With PET-OMat-S (machine-learned potential), we obtain for KSbSe2 (space group No. 13) a volume of 34.7 Å³ per atom. In experiments on KSbSe2 (P-1), the volume is 30.48 Å³/atom (diffraction). With DFT (PBE), we obtain for HfO2 (space group P42/nmc) (-0.5% uniaxial strain along [001]) a volume of 11.2 Å³ per atom. Measurements on unstrained HfO2 (P21/c) find a volume of 11.53 Å³/atom (diffraction). With PET-MAD-S 1.6 (machine-learned potential), we obtain for CuAuSn (space group No. 139) (-4.5% (110) biaxial strain) a volume of 17.9 Å³ per atom. Calculations on Sn4SSeTe6 (space group No. 6) with rev-vdW-DF2 yield a volume of 31.3 Å³ per atom. Calculations on Sr2ZrTiO6 (space group No. 38) with PET-OMAD-S+D3(BJ) (machine-learned potential) yield a volume of 12.8 Å³ per atom. Calculations on CaCdSn2O6 (space group No. 146) with DFT (PBE) yield a volume of 13.8 Å³ per atom. With DFT (PBEsol), we obtain for Ge3Si (space group No. 115) (under uniaxial strain of +2% in the [001] direction) a volume of 22.4 Å³ per atom. Calculations on Ni3Cu (space group No. 47) with DFT (PBE) yield a volume of 11.1 Å³ per atom. With r2SCAN meta-GGA, we obtain for TaAl (space group No. 123) a volume of 16.6 Å³ per atom. Calculations on SiTi (space group No. 119) with DFT (PBEsol) (remark: doubtful) yield a volume of 15.5 Å³ per atom. Calculations on Eu2GeSe4 (space group No. 4) with PBE+U yield a volume of 29.4 Å³ per atom. Measurements on it find a volume of 28.02 Å³/atom (diffraction). Calculations on PdNi3Ge4 (space group No. 6) (P = 3 GPa) with PET-OMat-S (machine-learned potential) yield a volume of 14.1 Å³ per atom.